Task: estimate the SevenNet-0 (machine-learned potential) result for ZnPb3Te4 (#160) (remark: doubtful: it relaxed to a cell whose proportions differ from the given one's by over 8%).
Answer: volume 41 Å³ per atom

Q: What does MACE-MPA-0 (machine-learned potential) give for BaPb2O3 (#71)?
A: The volume is 19 Å³ per atom.

Task: estimate the PET-MAD-S 1.6 (machine-learned potential) result for Fr2NbOF5 (#107) (-3% uniaxial strain along [100]).
Answer: volume 24 Å³ per atom

Task: estimate the optB88-vdW result for ordered CdS0.25Te0.75 (#156).
Answer: volume 34 Å³ per atom

Task: estimate the PET-OMAD-S (machine-learned potential) result for L12 HfPt3.
Answer: volume 16 Å³ per atom
When HfPt3 (P63/mmc) is measured, the volume is 15.83 Å³/atom (diffraction).

Q: What does rVV10 give for ThSe2Cl2 (#12)?
A: The volume is 30 Å³ per atom.

Task: estimate the hybrid DFT (HSE06) result for CoSn (#11).
Answer: volume 15 Å³ per atom

Q: What does HISS give for ZrCuAl2 (#123)?
A: The volume is 16 Å³ per atom.